Calculated properties

compound & space group & case & theory & remark & result & experiment \\
\hline
Sr2PbSnO6 & P4/mmm & - & LDA & - & calculated band-gap energy 0.00 eV & - \\
Cu₃P₄Zn₃ & P4̄3m & - & PBE & - & mass density 5.005 g/cm^3; mean nearest-neighbour (NN) spacing 2.379 Å; unit cell dimension a 5.534 Å; avg. NN distance at the Cu site (4 neighbors) 2.345 Å & - \\
Ni₆TaW & P6̄m2 & under biaxial strain of -1.6% in the (0001) plane & r²SCAN & - & out-of-plane strain normal to (0001) 1.128 % & - \\
rutile vanadium dioxide & P4₂/mnm & - & PBEsol & - & DOS near EF (about ±0.2 eV) 0.507 states/eV per atom; spin polarisation near the Fermi level 82.44 %; maximum site-projected spin moment 1.013 Bohr magnetons & - \\
MoO₉W₂ & Cmmm & under biaxial strain of +2% in the (001) plane & MACE-MPA-0 (machine-learned potential) & - & average volume per atom 16.2 Å^3/atom & - \\
As₂Ga₂InSb & P3m1 & - & LDA & - & stiffness matrix element C44 29.19 GPa; polycrystalline Poisson's ratio ν (Hill average) 0.276; empirically predicted hardness HV 4.916 GPa; polycrystalline longitudinal elastic wave velocity vl 4.336 km/s; isotropic aggregate VS 2.413 km/s; θD from elastic constants 269.9 K & - \\
indium monosulfide (InS) & - & two-dimensional crystal, isotropic in-plane strain of +1.5% & PBE0@PBE & - & calculated Eg^dir 3.255 eV & - \\
hexagonal zinc selenide & - & +3% (0001) biaxial strain, out-of-plane dimension fixed & PBEsol & - & lowest optical phonon frequency at Γ (imaginary shown as negative) 49.54 1/cm & - \\
Ti2VCN2 & P3m1 & - & PBE & - & DOS near EF (about ±0.2 eV) 0.468 states/eV per atom; isotropically averaged Drude plasma energy 5.000 eV; bare in-plane plasma frequency ωp,ab 5.072 eV; Drude plasma energy ħω_p along the c axis 4.851 eV; product of resistivity and electron mean free path, averaged over directions 9.312 10⁻¹⁶ Ω m²; ab-plane ρ × λ 8.901 10⁻¹⁶ Ω m² & - \\
In₂NP & P6̄m2 & - & MACE-MPA-0 (machine-learned potential) & doubtful: it includes the strain energy of another functional's geometry & formation energy per atom 0.57 eV/atom & - \\
double perovskite cesium silver indium bromide & - & - & PBE+D3 & - & lowest optical phonon frequency at Γ (imaginary shown as negative) 28.53 1/cm & - \\
ordered GaP₀.₅As₀.₅ & F4̄3m & - & revPBE+D3(BJ)+SOC & - & calculated band-gap energy 1.07 eV & GaP0.5As0.5 (alloy, F-43m): band gap 2.0 eV (300 K) \\